ZrTa5 [Cmmm] by SCAN => density of states within about 0.2 eV of the Fermi level 1.456 states/eV per atom
L12 VPt3, +2% uniaxial strain along [111] by GGA-PBEsol (remark: without LO-TO splitting) => top optical phonon 189 cm⁻¹
Au4 Zr1 [No. 87] by r²SCAN+rVV10 => density of states within about 0.4 eV of the Fermi level 0.401 states/eV per atom
S1 Se1 Si1 [No. 12], -3% biaxial strain in the (001) plane by HSE06+D3 => volume 27 Å³ per atom
Hf3 Nb1 Ru2 [No. 119] by r²SCAN => density of states within about 0.4 eV of the Fermi level 0.648 states/eV per atom, shear modulus (Hill average) 79.66 GPa, Young's modulus (Hill average) 206.8 GPa, highest zone-centre vibration of the computed cell 223.5 cm⁻¹, Poisson's ratio (Hill average) 0.298, longitudinal speed of sound in a polycrystal 4.656 km/s
silicon phosphide (SiP) [No. 160], at 2 GPa by vdW-DF3-opt2 => volume 19 Å³ per atom [measured: SiP (Cmc21) at ambient pressure: volume 20.64 Å³/atom (293 K, diffraction)]
Sn2Ge7Si [P1] by HSE03 => mean electron mass 0.02 electron masses
delafossite CuInO2 [R-3m], +1% uniaxial strain along [0001], other dimensions held by PET-MAD-S 1.6+D3(BJ) (machine-learned potential) => energy relative to the unstrained cell 1.457 meV/atom, uniaxial stress, positive in tension 3.377 GPa
CsYTe2 [R3m] by r²SCAN => computed smallest direct gap 2.205 eV
Nb5 Pd1 [No. 65], +2% biaxial strain in the (010) plane by AM05 => density of states within about 0.2 eV of the Fermi level 0.882 states/eV per atom, energy relative to the unstrained cell 11.29 meV/atom, mean in-plane stress, positive in tension 5.261 GPa
SnSiGe2 [P3m1], +1% biaxial strain in the (0001) plane by HLE17 (remark: doubtful: the k-mesh, or the interpolation on it, may be too coarse) => density of states within about 0.2 eV of the Fermi level 0.036 states/eV per atom
antiperovskite Ni3MgC by WC => density of states within about 0.4 eV of the Fermi level 0.726 states/eV per atom
Cd2 S2 Te1 Zn1 [No. 156] by Stillinger-Weber (force field) => shear modulus (Hill average) 32.75 GPa, Young's modulus (Hill average) 84.71 GPa, elastic constant C11 120.9 GPa, elastic constant C12 51.20 GPa, elastic constant C13 40.37 GPa, elastic constant C33 110.6 GPa
PdCuGa2 [Fm-3m] by HSE06 (remark: doubtful: it includes the strain energy of another functional's geometry) => energy of formation -0.4 eV per atom
ordered Sn0.25Ge0.5Si0.25Se2 [No. 81] by LDA (remark: doubtful: it includes the strain energy of another functional's geometry) => energy of formation -0.3 eV per atom
Au1 Mo1 V2 [No. 129] by r²SCAN => resistivity at 300 K 27 μΩ cm